DFT results

Q: What does DFT (r2SCAN) give for Sc<sub>6</sub>As<sub>3</sub>Sb<sub>2</sub>Bi [C2/m]?
A: The formation energy is -1.3 eV per atom.

Task: estimate the hybrid DFT (HSE06) result for CdSb<sub>2</sub> [Pa-3].
Answer: electronic density of states near the Fermi level (within about 0.4 eV) 0.537 states/eV per atom

Q: What does DFT (PBEsol) give for Ir<sub>4</sub>Zn<sub>3</sub>In<sub>3</sub> [P2/m]?
A: The lowest ω<sub>opt</sub>(Γ) (< 0 if imaginary) is 58.73 cm^-1.

Task: estimate the optB88-vdW result for Pb3BeS4 [P4/mmm] (remark: doubtful: it includes the strain energy of another functional's geometry).
Answer: formation energy -0.6 eV per atom

Q: What does DFT (PBEsol) give for SrPt2AlGe [P4/nmm]?
A: The lowest ω<sub>opt</sub>(Γ) (< 0 if imaginary) is 54.06 cm^-1.

Task: estimate the MGGAC result for M'-YTaO4 [P2/c].
Answer: calculated direct gap E<sub>g</sub>,dir 5.176 eV
When YTaO4 (C2/c) is measured, the optical gap is 5.0 eV (single crystal, absorption edge from Tauc plots of polarized transmittance).

Task: estimate the DFT (r2SCAN) result for In2ScAl2N5 [I-4m2].
Answer: density 5.028 g/cm^3, average nearest-neighbor distance 2.010 Å, cell parameter a 3.334 Å, c-axis length 23.68 Å and ⟨d⟩ from the Sc site to its 4 NNs 2.091 Å

Q: What does rVV10 give for C<sub>4</sub>Cl<sub>6</sub> [R-3m] (at 4.5 GPa)?
A: The volume per atom is 18 Å^3/atom.

Q: What does LDA (VWN) give for Mn<sub>7</sub>Pb [Fm-3m]?
A: The electronic density of states near the Fermi level (within about 0.2 eV) is 1.232 states/eV per atom, the spin polarization P close to the Fermi level is -59.50 % and the maximum local spin moment is 3.671 μ_B.

Q: What does DFT (r2SCAN) give for Sc2O3 [Pbcn] (remark: doubtful)?
A: The hole effective mass (harmonic mean over directions) is 1.389 m_0.

Q: What does B3LYP give for Hg<sub>2</sub>Zn<sub>3</sub>S<sub>2</sub>Se<sub>3</sub> [Imm2]?
A: The calculated direct gap E<sub>g</sub>,dir is 1.099 eV.

Q: What does rev-vdW-DF2 give for Hf<sub>3</sub>PtS<sub>6</sub>Se<sub>2</sub> [P3m1]?
A: The formation energy is -1.3 eV per atom.